Computed values

- tetragonal Co5SbTe2 (space group I4/mmm, No. 139): rVV10 lowest zone-center optical phonon frequency (negative if imaginary) 73.47 1/cm
- rhombohedral ordered Cd0.4Hg0.4Zn0.2S (space group R3m, No. 160): HSE06 theoretical E_gap 1.16 eV
- ZB indium phosphide, uniaxial strain ε = +0.8% along [110]: PBEsol volume 25.5 Å³/atom [measured: unstrained InP (F-43m): volume 25.41 Å³/atom (diffraction)]
- tetragonal Sc2InYN4 (space group P4mm, No. 99): GW (G0W0@r2SCAN) theoretical direct band gap 1.314 eV
- monoclinic ordered Si2.5Ge0.5C2 (space group Cm, No. 8): r2SCAN E_f -0.03 eV atom⁻¹
- MgZn4S2Se3 (space group R3m): r2SCAN CBM effective mass 0.17 m₀
- TiWAu (space group P-3m1): PBEsol (remark: without LO-TO splitting) highest optical phonon frequency at Γ 287 1/cm
- PtS6F2 (space group C2/m): optB88-vdW CBM effective mass 1.02 m₀
- tetragonal SrSnN2 (space group I-42d, No. 122): mBEEF volume 17.4 Å³/atom
- SnCl4 (space group C2/c), at 3 GPa: HSE06+D3(BJ) (remark: without LO-TO splitting) highest optical phonon frequency at Γ 419 1/cm
- Hg6SeSTe4 (space group C2): vdW-DF3-opt2 (remark: doubtful: it includes the strain energy of another functional's geometry) E_f -0.09 eV atom⁻¹
- tetragonal HfPtAg2 (space group I4/mmm, No. 139): LDA density of states within about 0.2 eV of the Fermi energy 0.500 states/eV per atom, average electron speed at the Fermi level 3.896 10⁵ m/s
- trigonal Mo2CrS2Se4 (space group P3m1, No. 156): LDA+U (remark: not the ground state; doubtful) lowest zone-center optical phonon frequency (negative if imaginary) 13.96 1/cm
- trigonal CsK2Br3 (space group P-3m1, No. 164): RPA@r2SCAN E_f -2.10 eV atom⁻¹
- TaCuGe (space group P63/mmc), on the lattice of ZrCuGe: PBEsol ρλ along the c-axis 12.93 10⁻¹⁶ Ω m²
- monoclinic ordered Cd0.5Hg0.25Zn0.25Te0.25Se0.5S0.25 (space group Pm, No. 6): r2SCAN+D3(BJ)+SOC theoretical E_gap 0.44 eV
- PdMn8 (space group I4/mmm): HISS density of states within about 0.2 eV of the Fermi energy 0.478 states/eV per atom
- hexagonal AlIn2P3 (space group P6_322, No. 182): LDA (remark: doubtful: the cell and its end members may not have kept one structure) alloy formation enthalpy from the P63/mmc parent compounds AlP and InP 66.40 meV/atom
- tetragonal aluminum tetraoxycarbide (space group I-4, No. 82): PBEsol lowest zone-center optical phonon frequency (negative if imaginary) 256.5 1/cm, average ε∞ 3.622, mean long-wavelength refractive index 1.903, birefringence Δn (ne − no) 0.035 [measured: Al4CO4 (orthorhombic): refractive index 1.985 (at 589 nm, least principal value)]
- orthorhombic K2ZnSe2 (space group Ibam, No. 72), constrained to the K2ZnTe2 lattice: PBEsol theoretical E_gap 1.63 eV
- monoclinic Mg2SnPbS2Se2 (space group Cm, No. 8): PET-OMAD-S+D3(BJ) (machine-learned potential) bulk modulus 64 GPa
- trigonal ordered Cd0.125Zn0.875Te (space group P3m1, No. 156): TASK theoretical direct band gap 2.282 eV
- tetragonal MnFe2ZnN (space group P4/mmm, No. 123): PBEsol lowest zone-center optical phonon frequency (negative if imaginary) 166.9 1/cm
- tetragonal SrYRu2Si2 (space group P4mm, No. 99): r2SCAN density of states within about 0.2 eV of the Fermi energy 0.616 states/eV per atom, directionally averaged bare plasma frequency 2.666 eV, basal-plane Drude plasma energy ħω_p 2.546 eV, Drude ħω_p (c-axis component) 2.891 eV, product of resistivity and electron mean free path, averaged over directions 21.56 10⁻¹⁶ Ω m², ρλ figure of merit for basal-plane transport 22.74 10⁻¹⁶ Ω m²
- monoclinic ordered Ta0.75Nb0.25As0.25P0.75 (space group Cm, No. 8): PBEsol E_f -0.95 eV atom⁻¹
- Na2SrSiO4 (space group I-42m): HSE06 volume 13.1 Å³/atom
- monoclinic SiSTe (space group P2_1/c, No. 14): rVV10 CBM effective mass 0.59 m₀
- TiAl3-type VPt3, +3% equibiaxial strain in (100): BEEF-vdW volume 15.5 Å³/atom [measured: unstrained VPt3 (I4/mmm): volume 14.58 Å³/atom (diffraction)]
- CdTlCl (space group P4/nmm): r2SCAN theoretical E_gap 0.00 eV
- monoclinic KTlPdClBr3 (space group Pm, No. 6): LDA E_f -1.14 eV atom⁻¹
- cubic PdAg (space group Pm-3m, No. 221): RPA@r2SCAN E_f -0.03 eV atom⁻¹
- tetragonal cadmium selenide (space group P4_2/mnm, No. 136): PBEsol+D3 volume 28.6 Å³/atom [measured: CdSe (P63mc): volume 28.05 Å³/atom (diffraction)]